{"formula": "YGaN2", "sg": "P3m1", "case": "on the lattice of InGaN2", "xc": "GW (G0W0@PBE)", "calculated direct band gap [eV]": 2.817}
{"formula": "Sc2Ga4AlInO12", "sg": "C2", "case": "+2% uniaxial strain along [100], other dimensions held", "xc": "HSE", "calculated direct band gap [eV]": 4.521}
{"formula": "rock-salt magnesium telluride", "case": "uniaxial strain ε = -0.5% along [001]", "xc": "HSE", "calculated direct band gap [eV]": 3.046, "median of the optical transition energies [eV]": 5.180, "strain energy [meV/atom]": 0.186, "σ (uniaxial, tension positive) [GPa]": -0.436, "measured": "unstrained MgTe (F-43m): band gap = 3.6 eV"}
{"formula": "TlAlPo2", "sg": "No. 140", "case": "+4.5% (001) biaxial strain, out-of-plane dimension fixed", "xc": "HSE", "calculated direct band gap [eV]": 0.684, "median of the optical transition energies [eV]": 3.653, "strain energy [meV/atom]": 18.20, "direction-averaged in-plane stress σip (positive for tension) [GPa]": 1.691}